Compound & Space group & Case & measured & Method & Result \\
\hline
LiScC & F-43m & - & - & GW (G0W0 from r2SCAN) & calculated smallest direct gap 1.671 eV \\
YAgSe2 & P212121 & - & - & DD-r2SCANH & calculated smallest direct gap 2.333 eV \\
SnMgO₃ & R32 & - & - & GW (G0W0 from HSE06) & calculated smallest direct gap 5.011 eV \\
LuN & F-43m & - & LuN (Fm-3m): smallest direct gap 1.6 eV (optical interband edge) & r2SCANh & calculated smallest direct gap 3.366 eV \\
MoLaN₃ & Ama2 & - & - & HSE06 & calculated smallest direct gap 1.933 eV \\
Na₂CaSiSTe₃ & Cm & at the lattice parameters of CaAg₂SiSTe₃ & - & DD-PBE0 & calculated smallest direct gap 2.946 eV \\
chalcopyrite ZnSnAs2 & I-42d & -0.8% uniaxial strain along [001] & unstrained ZnSnAs2 (I-42d): band gap 0.7 eV & HSE06 & calculated smallest direct gap 0.646 eV; E_strained − E_unstrained 0.309 meV atom⁻¹; applied uniaxial stress (σ > 0 for tension) -0.497 GPa \\
Ca₆SeSTe₄ & C2/m & at the lattice parameters of Sr₆SeSTe₄ & - & optB86b-vdW & calculated smallest direct gap 1.964 eV \\
B₇N₅As₂ & I-4m2 & - & - & HSE06 & calculated smallest direct gap 1.188 eV \\
ScBiO₃ & R3c & at the lattice parameters of BiGaO₃ & - & GW (G0W0 from r2SCAN) & calculated smallest direct gap 4.041 eV \\
Li2InGaTe4 & I-42m & - & - & r2SCANh & calculated smallest direct gap 1.708 eV \\
Rb₂SeI₄ & I4/mmm & - & - & DSH & calculated smallest direct gap 3.572 eV \\